First-principles data

Formula; Symmetry; Case; experiment; Functional; Remark; Formation energy per atom [eV per atom]
Hf₂TiCN₂; No. 164; -; -; PBE; -; -1.50
ordered Ta₀.₅Nb₀.₅As₀.₅P₀.₅; No. 44; -; -; PBE; -; -0.80
ordered Cd₀.₅Zn₀.₅S₀.₅Se₀.₅; No. 156; -; -; PET-OMat-S (machine-learned potential); -; -0.68
Ru₄Co₂Cu₂Al₇; No. 8; -; -; PBEsol; -; -0.32
Ga₄Al₃As₆Sb; No. 119; -; -; PET-OMat-S (machine-learned potential); -; -0.33
CeRu₂Si₂; No. 139; -; -; PBEsol; -; -0.86
ordered TiS₁.₅Se₀.₅; No. 8; -; -; PBE+rVV10L; doubtful: it includes the strain energy of another functional's geometry; -1.17
Li2PdH4; I4/mmm; -; -; PET-OMat-S (machine-learned potential); -; -0.34
Ca6SiCO2; Fm-3m; -; -; MS2; doubtful: it includes the strain energy of another functional's geometry; -1.04
ordered In₀.₄Al₀.₆As; No. 160; -; -; LDA; doubtful: it includes the strain energy of another functional's geometry; -0.36
Li₂AgSn; No. 216; -; -; PBE; -; -0.38
wurtzite CdTe; No. 186; -; CdTe (F-43m): formation enthalpy -24.3 kcal/mol, or -0.5269 eV/atom (298 K); r2SCAN; -; -0.56
ZrSiTe; P4/nmm; -; -; PET-OMAD-S (machine-learned potential); -; -0.88
Hf₂CO; No. 166; -; -; PBEsol; -; -1.83
Ta3CN2; Amm2; -; -; LDA; doubtful: it includes the strain energy of another functional's geometry; -1.32
ordered Ta₀.₅Nb₁.₅O₅; No. 6; -; -; PBE; doubtful: it includes the strain energy of another functional's geometry; -2.69
TiMoAl6; C2/m; -; -; PET-OMAD-S (machine-learned potential); -; -0.35
Ba₂CaF₆; No. 164; -; -; PET-MAD-S 1.6 (machine-learned potential); -; -4.19
AlB2-type YB2; P6/mmm; -; -; r2SCAN; -; -0.64
Si3CGe2; I-4m2; -; -; PBE; doubtful: it includes the strain energy of another functional's geometry; 0.32
rock-salt AgCl; -; -; formation enthalpy -127.07 kJ/mol (298.15 K); PBEsol; -; -0.42
TiSnS₄; No. 10; -; -; vdW-DF-cx; -; -1.02
Fe₂Co₃Ni₃; No. 47; -; -; PET-OMat-S (machine-learned potential); -; -0.05
ordered Sn₀.₇₅Ge₀.₂₅C; -; nanosheet; -; PBEsol; -; 1.26
TaNbC2; C2/m; -; -; PBEsol; -; -0.67
CdAs; No. 61; -; -; PET-OMAD-S (machine-learned potential); -; -0.05
ordered PbTe₀.₅S₀.₅; No. 123; -; -; rev-vdW-DF2; doubtful: it includes the strain energy of another functional's geometry; -0.44
CdI2-type HfS₂; -; nanosheet, 1 layer; -; MS2; doubtful: it includes the strain energy of another functional's geometry; -1.67
Li₁₀PNCl₄; No. 6; -; -; PBE; -; -1.15
pyrochlore Bi2Sn2O7; Fd-3m; -; -; SevenNet-l3i5+D3(BJ) (machine-learned potential); -; -1.59
FeB-type TiSi; -; -; formation enthalpy -143 kJ/mol (mass spectrometry); PBE; doubtful: it includes the strain energy of another functional's geometry; -0.77
Na₃AgF₄; No. 221; -; -; PBEsol; -; -2.22